DFT results

Formula	Symmetry	Case	Method	Remark	Result	measured
orthorhombic Ni1 Rh3	No. 63	-	DFT-r2SCAN	-	shear modulus μ 98 GPa; Young's modulus 260 GPa	-
orthorhombic Cs1 O5 Ta1 Ti1	No. 62	-	DFT-HSE06	-	computed smallest direct band-gap energy E_g,dir 4.93 eV; computed band gap with SOC 4.76 eV; crystal density 5.89 g/cm3; energy relative to the most stable decomposition products -5 meV atom⁻¹	-
Na7Cu3HgP4	P1	-	DFT-r2SCAN	-	magnetic moment 0.00 μB per atom	-
ScHf8N11	Cm	-	DFT-r2SCAN	-	crystal density 11.31 g/cm3; energy relative to the most stable decomposition products 35 meV atom⁻¹; cohesive energy (E_coh) 7.27 eV per atom; N(E_F) 0.16 per eV per atom	-
hexagonal Au1 Ca1 Sb1	No. 186	(11-24) surface	DFT-r2SCAN	-	γ_surf 0.63 J/m2	-
cubic Cu1 Li1 Mn3 Ni1 O8	No. 198	-	r²SCAN+U	-	maximum local magnetic moment 2.76 μB; J_s 0.59 T; magnetic energy difference ΔE = E_other − E_FM (lowest-energy other order) -19 meV per magnetic atom	-
Cs6Hg3F2	P4/mbm	-	r²SCAN+rVV10	-	maximum local magnetic moment 0.06 μB; J_s 0.02 T; absolute value of the spin polarization at E_F 17 %	-
trigonal Ag2 Cu1 Pt3	No. 164	(0001) surface, sites: 1	RPA, on RPBE's structures	-	O adsorption energy (RPA) 1.28 eV; RPA adsorption energy of OH 0.74 eV; RPA adsorption energy of O relative to that of OH 0.54 eV	-
Mg6IrV11O36	Cm	-	DFT-r2SCAN	-	E_form -2.53 eV per atom	-
hexagonal Nb1 P4 Si2	No. 194	-	DFT-r2SCAN	-	E_form -0.39 eV per atom	-
orthorhombic Be1 In2 O4	No. 62	(210) surface	DFT-r2SCAN	-	γ_surf 1.45 J/m2	-
orthorhombic Fe1 Ge1 Mn1	No. 62	-	DFT-r2SCAN	-	computed VBM–CBM gap 0.00 eV	-
orthorhombic Ge2 O7 Ta2	No. 36	(150) surface	r²SCAN+rVV10	-	γ_surf 0.84 J/m2	-
monoclinic As2 Ga1 Ge1 Rh4	No. 6	-	r²SCAN+rVV10	-	crystal density 9.67 g/cm3; energy relative to the most stable decomposition products 31 meV atom⁻¹; cohesive energy (E_coh) 5.16 eV per atom; N(E_F) 0.28 per eV per atom	-
BaLa2O4	P63mc	-	r²SCAN+rVV10	-	E_form -3.38 eV per atom	-
RaH2	Fm-3m	-	DFT-r2SCAN	-	volume per atom 23.5 Å³ per atom	-
CoSn3O7	P-1	-	DFT-r2SCAN	-	volume per atom 11.9 Å³ per atom	-
trigonal discandium carbide (Sc2C)	No. 164	transition: Néel	r²SCAN linear response	-	mean-field Néel temperature T_N from linear-response theory 139 K; linear-response Curie–Weiss temperature Θ_CW 41 K; spin-wave bandwidth (linear response) 382 meV; magnon velocity from linear response 96.3 km s⁻¹	-
orthorhombic Ba1 Ca1 O4 Si1	No. 19	-	DFT-r2SCAN	-	computed VBM–CBM gap 5.83 eV	-
Hf2TeS3	R-3m	-	r²SCAN+rVV10	-	volume per atom 24.7 Å³ per atom	-
Sb(SeO3)F3	C2/m	(001) surface	r²SCAN+rVV10	perhaps lowered by a distortion	γ_surf 0.10 J/m2	-
orthorhombic magnesium silicon nitride	No. 33	-	DFT-r2SCAN	-	computed smallest direct band-gap energy E_g,dir 5.18 eV	MgSiN2 (Pna21): smallest direct gap 6.35 eV (film, optical transmittance)
cubic Co1 Ge1 La1	No. 198	-	DFT-r2SCAN	-	volume per atom 20.6 Å³ per atom	Co1 Ge1 La1 (P4/nmm): volume 20.60 Å³/atom (diffraction)
cubic Ge1 Ru9 Sb8 Zn6	No. 225	(110) surface	r²SCAN+rVV10	-	γ_surf 1.77 J/m2	-